Simulation summary

In the lab, Pt (Fm-3m) shows a shear modulus of 63.12 GPa (298 K, quasi-isotropic), a Young's modulus of 170 GPa (polycrystal, wire), a C11 of 347 GPa (cubic, single crystal, 298 K) and a C12 of 251 GPa (cubic, single crystal, 298 K). With AM05, we obtain for platinum (Pt) a DOS within ~0.2 eV of EF of 1.743 states/eV per atom, a mean magnitude of the group velocity on the Fermi surface of 4.430 10⁵ m/s, a Hill-averaged shear modulus GH of 69.10 GPa, a Young's modulus E in the Hill approximation of 192.3 GPa, an elastic constant C11 of 367.3 GPa and an elastic constant C12 of 258.0 GPa.
As measured, CaTe (Fm-3m) at ambient pressure has a volume of 31.93 Å³/atom (diffraction). With DFT-PBEsol, we obtain for rock salt calcium telluride (Fm3̄m, #225) (under 0.5 GPa) a mean atomic volume of 30.8 Å^3/atom.
Experiment gives unstrained Li (P63/mmc) a volume of 21.34 Å³/atom (78 K, diffraction). With MEAM (force field), we obtain for hcp lithium (under uniaxial strain of -1.5% in the [0001] direction) a mean atomic volume of 21.1 Å^3/atom.
In the lab, Ti2CAl (P63/mmc) shows a density of 4.1 g/cm³ (211 MAX phase) and a = 3.063, c = 13.645 Å (powder, X-ray diffraction). With DFT-PBEsol, we obtain for H-phase Ti₂CAl a density of 4.107 g/cm3, an avg. NN distance rNN of 2.285 angstrom, an a of 3.038 angstrom, a length of lattice vector c of 13.64 angstrom and an average distance from the Al site to its 12 nearest neighbors of 2.954 angstrom.
As measured, LaAlO3 (R-3c) at ambient pressure has a volume of 11.05 Å³/atom (diffraction). Calculations on rhombohedral perovskite lanthanum aluminate (under 3 GPa) with PET-OMAD-S (machine-learned potential) yield a mean atomic volume of 10.8 Å^3/atom.
Calculations on hexagonal titanium diboride (under uniaxial strain of +2.4% in the [11̄00] direction, other dimensions fixed) with DFT (r2SCAN) yield a softest optical mode frequency at q = 0 (negative if unstable) of 492.2 1/cm, an electron-phonon coupling parameter of 0.124 and an electronic mean free path ℓ at 300 K of 36.19 nm.
Measurements on TlInSe2 (I4/mcm) find a smallest direct gap of 1.36 eV (TlSe type, single crystal, forbidden direct transition fit, optical absorption). Calculations on tetragonal thallium indium diselenide with HSE06@PBE yield a calculated smallest direct gap of 0.912 eV.
Calculations on NiB (Pnma) with DFT-PBEsol (remark: without LO-TO splitting) yield a maximum zone-center phonon frequency (no LO-TO splitting) of 790 1/cm.